Q: What does r2SCAN give for intermetallic HfMn6Sn6 (P6/mmm)?
A: The V/N is 18.7 A^3/atom.

Task: estimate the r2SCAN+rVV10 result for Cs2K2MgIn2As4 (Pccm).
Answer: V/N 32.8 A^3/atom

Task: estimate the r2SCAN result for copper aluminum tin phosphide (CuAlSn2P4) (I-4).
Answer: V/N 22.0 A^3/atom

Task: estimate the r2SCAN result for cesium iridium silicide (CsIr2Si2) (I4/mmm).
Answer: V/N 24.3 A^3/atom

In the lab, ZrIr (Pm-3m) shows a volume of 18.26 Å³/atom (diffraction).
Q: What does r2SCAN give for intermetallic ZrIr (Cmcm)?
A: The V/N is 18.2 A^3/atom.

Q: What does r2SCAN give for niobium vanadium germanide (Nb5VGe5) (I222)?
A: The V/N is 16.1 A^3/atom.

Q: What does r2SCAN+rVV10 give for Ni2SnBr6 (P-31c)?
A: The V/N is 27.5 A^3/atom.

Task: estimate the HSEsol result for Cu6Cd6Al5GeS18 (Pm).
Answer: V/N 20.3 A^3/atom

In experiments on Bi2Te3 (R-3m), the volume is 33.87 Å³/atom (diffraction).
Task: estimate the r2SCAN+D4 result for Bi2Te3 (C2/m).
Answer: V/N 35.9 A^3/atom

Measurements on CaTiSiO5 (C2/c) find a volume of 11.43 Å³/atom (diffraction).
Task: estimate the r2SCAN result for titanite (calcium titanium silicate) (C2/c).
Answer: V/N 11.5 A^3/atom

Task: estimate the r2SCAN+U result for NiCrO3(SeO4) (P2_1).
Answer: V/N 14.8 A^3/atom

Q: What does r2SCAN+rVV10 give for In4Ga3O9(AsO4) (R3)?
A: The V/N is 13.3 A^3/atom.

Q: What does r2SCAN+rVV10 give for Hf4Ge2Si4SbTe (Amm2)?
A: The V/N is 18.4 A^3/atom.

Q: What does HSE06 give for mercury gallium selenide (Hg6Ga2Se9) (P-4n2)?
A: The V/N is 28.3 A^3/atom.

Task: estimate the r2SCAN result for Mo3NTe3 (R-3).
Answer: V/N 27.2 A^3/atom

Q: What does r2SCAN give for ThSiSe (P4/nmm)?
A: The V/N is 23.9 A^3/atom.

When ScIr3B (Pm-3m) is measured, the volume is 12.79 Å³/atom (diffraction).
Q: What does r2SCAN give for scandium iridium boride (ScIr3B) (Pm-3m)?
A: The V/N is 14.0 A^3/atom.

Q: What does r2SCAN give for Ge4TeSe3 (P3m1)?
A: The V/N is 26.2 A^3/atom.

Task: estimate the r2SCAN result for ThTeS (Pnma).
Answer: V/N 26.6 A^3/atom

Task: estimate the r2SCAN result for Ca2PN3 (Cmce).
Answer: V/N 12.5 A^3/atom

Q: What does r2SCAN give for barium strontium titanium oxide (Ba2SrTi2O7) (R-3m)?
A: The V/N is 15.4 A^3/atom.

Q: What does r2SCAN give for rubidium copper tungsten sulfide (Rb9Cu9W2S13) (P2_1)?
A: The V/N is 30.6 A^3/atom.

Q: What does r2SCAN+U give for AgV2O6 (P-1)?
A: The V/N is 11.6 A^3/atom.

Q: What does r2SCAN give for magnesium zirconium nitride (Mg2Zr3N5) (Cmmm)?
A: The V/N is 11.5 A^3/atom.